Ti₃Pb (space group Pm3̄n) by LDA => computed band gap 0.00 eV
delafossite CuCoO2 (space group R-3m) by HSE06 => computed band gap 2.39 eV
ordered Nb₂Co₃Si₀.₅Ge₀.₅ (space group P3̄m1), periodic 1/1 multilayer by r2SCAN => computed band gap 0.00 eV
LaCoGe₃ (space group I4mm) by r2SCAN => computed band gap 0.00 eV [measured: band gap = 0 eV (a metal, no gap)]
TiNbCo₄ (space group Pmma), periodic 2/2 multilayer by vdW-DF-cx => computed band gap 0.00 eV
hexagonal titanium diboride by HSE12s => computed band gap 0.00 eV [measured: band gap = 0 eV (a metal, no gap)]
ordered In₀.₂₅Al₀.₅Ga₀.₂₅P₀.₅Sb₀.₅ (space group P1) by HSE06 => computed band gap 1.78 eV
LaCuZn₂Ge (space group Imm2) by rev-vdW-DF2 => computed band gap 0.00 eV
NbTaGa (space group P63/mmc) by TASK => computed band gap 0.00 eV
ZrNbGa (space group P4/nmm) by PBEsol+DMFT => computed band gap 0.00 eV
MnVFeSi (space group F4̄3m), periodic 1/1 multilayer by HSE06 (remark: not the ground state; doubtful) => computed band gap 0.00 eV
chalcopyrite silver gallium disulfide by PBE0 => computed band gap 2.74 eV [measured: band gap = 2.76 eV (chalcopyrite)]